Simulation summary

Within PBEsol+DMFT, MgTi2Hf in P4/mmm, No. 123 is found to have a maximum dynamically screened moment of a d shell in the paramagnetic state of 0.259 μ_B, a max. instantaneous d moment of 1.718 μ_B and a quasiparticle mass renormalisation of 1.208.
Within optPBE-vdW, SnPd3 in R-3m, No. 166 is found to have a cell volume per atom of 16.7 Å³/atom. When SnPd3 (Pm-3m) is measured, the volume is 15.71 Å³/atom (diffraction).
AlGaIn3P5 in Cm, No. 8 was studied in PBEsol, where its cell volume per atom equals 23.2 Å³/atom.
Within r2SCAN, Y2Mg in P4/mmm, No. 123 is found to have a DOS within ~0.2 eV of E_F of 1.276 states/eV per atom, an intraband plasma frequency ω_p (isotropic average) of 2.571 eV, an intraband plasma energy for polarisation parallel to the basal plane of 2.640 eV, a ħω_p,c of 2.426 eV, a directionally averaged resistivity–mean free path product of 17.47 10⁻¹⁶ Ω m² and an in-plane ρλ product of 17.00 10⁻¹⁶ Ω m².
MgO in P3m1, No. 156 (constrained to the ZnO lattice) was studied in BEEF-vdW, where its calculated E_g equals 3.54 eV. As measured, unstrained MgO (phase not stated) has a band gap of 7.8 eV (bulk value, approximate).
Within PBEsol, ScYSbAsO8 in I-4m2, No. 119 is found to have a CBM effective mass of 0.51 m0.
Within PBEsol+SOC, ZnMgTi2Sc4N2 in I4/mmm, No. 139 is found to have a DOS within ~0.2 eV of E_F of 0.604 states/eV per atom.
Within PET-OMat-S (machine-learned potential), CuYS2 in P2/m, No. 10 is found to have a bulk modulus K of 67 GPa.
Within r2SCAN, Ti2GeSi2 in Immm, No. 71 is found to have a DOS within ~0.2 eV of E_F of 0.296 states/eV per atom, an intraband plasma frequency ω_p (isotropic average) of 2.613 eV and a directionally averaged resistivity–mean free path product of 29.85 10⁻¹⁶ Ω m².
Bi2Sn2Zn2PAs in P1, No. 1 was studied in r2SCAN, where its bulk modulus K equals 51 GPa.
VAgGe in P4/nmm, No. 129 was studied in r2SCAN, where its DOS within ~0.2 eV of E_F equals 0.791 states/eV per atom, its intraband plasma frequency ω_p (isotropic average) equals 3.788 eV, its intraband plasma energy for polarisation parallel to the basal plane equals 4.294 eV, its ħω_p,c equals 2.485 eV, its directionally averaged resistivity–mean free path product equals 12.78 10⁻¹⁶ Ω m² and its in-plane ρλ product equals 10.47 10⁻¹⁶ Ω m².
MoRuRhPt in Pmmm was studied in HSE06, where its DOS within ~0.2 eV of E_F equals 0.648 states/eV per atom and its mean carrier speed at the Fermi energy equals 5.091 10⁵ m/s.
K3SbSe3 in R3m, No. 160 (constrained to the K3SbTe3 lattice) was studied in PBEsol, where its ε_s equals 11.7.
CuMgTlS2 in P2/c, No. 13 (at 1.5 GPa) was studied in PET-OMAD-S (machine-learned potential), where its frequency of the lowest Γ-point optical mode (negative values denote imaginary frequencies) equals -39.33 1/cm.
Within HSE06, RhIr5Si4 in C2/m, No. 12 (biaxially strained by +3.6% in the (001) plane) is found to have a DOS within ~0.2 eV of E_F of 0.187 states/eV per atom, a total energy per atom referenced to zero strain of 58.19 meV/atom and a direction-averaged in-plane stress σ_ip (positive for tension) of 17.41 GPa.
CdAlSiN3 in P21 (-3% biaxial strain in the (100) plane) was studied in HSEsol, where its calculated minimum vertical band gap equals 4.366 eV, its total energy per atom referenced to zero strain equals 24.78 meV/atom and its direction-averaged in-plane stress σ_ip (positive for tension) equals -11.93 GPa.
RbCl2F in P4/mmm, No. 123 was studied in LDA, where its frequency of the lowest Γ-point optical mode (negative values denote imaginary frequencies) equals 47.82 1/cm, its average high-frequency dielectric constant equals 3.409, its polarization-averaged long-wavelength refractive index equals 1.847 and its birefringence (n_e − n_o) equals 0.887.
Within DD-r2SCANH, ScSbS2F2 in Pmn21 is found to have a calculated minimum vertical band gap of 4.382 eV.
Within PET-MAD-S 1.6 (machine-learned potential), SrNa2SbF in P4/mmm, No. 123 (remark: without LO-TO splitting) is found to have a highest-frequency Γ mode without LO–TO splitting of 251 1/cm.
Within HISS, D022 Ni3Ta is found to have a frequency of the lowest Γ-point optical mode (negative values denote imaginary frequencies) of 167.5 1/cm.
Mg4SnGeO8 in F-43m was studied in MS1, where its calculated E_g equals 3.06 eV.
Within LDA, Ga2Sc2Y3N7 in I4/mmm, No. 139 (remark: doubtful: the gap is so narrow that the bands may be crossed or inverted) is found to have a calculated minimum vertical band gap of 0.088 eV.
Within r2SCAN+rVV10, Pb2CaBrCl5 in Cm, No. 8 is found to have a nearest-neighbor distance averaged over Br atoms of 2.931 Å and a nearest-neighbor distance averaged over Cl atoms of 2.771 Å.
B2 NiAl in Pm-3m was studied in PBEsol, where its bulk modulus K equals 174 GPa. In experiments on it, the bulk modulus is 158 GPa.